formula, symmetry, system, theory, result, expt.
ScCu4In, F-43m, -, r2SCAN meta-GGA, formation energy -0.31 eV per atom, -
Mg2ScPd3, P4/mmm, -, r2SCAN+SOC, formation energy -0.80 eV per atom, -
ScZrRuRh, F-43m, -, PET-OMat-S (machine-learned potential), bulk modulus B0 154 GPa, -
Eu3Mg2Cu2P4, P-3m1, -, MACE-MPA-0 (machine-learned potential), isotropic shear modulus μ (Hill approximation) 44.18 GPa; Hill-averaged Young's modulus 108.3 GPa; elastic stiffness constant C11 133.1 GPa; elastic stiffness constant C12 41.98 GPa; elastic stiffness constant C13 35.86 GPa; elastic stiffness constant C33 104.3 GPa, -
Zr2MoPd, P4/mmm, fixed Ti2MoPd cell, HSE06 hybrid DFT, calculated energy gap 0.00 eV, -
Be3Zn3SeTe5, P3m1, -, DFT (PBEsol), elastic Debye temperature θD 274.3 K, -
β-HgS, F-43m, +0.5% uniaxial strain along [001], SCAN, volume per atom 25.8 Å³ per atom, unstrained HgS (F-43m): volume = 25.05 Å³/atom (diffraction)
CaTl2SnSe4, I-42m, -, PBE0-1/3, volume per atom 29.7 Å³ per atom, -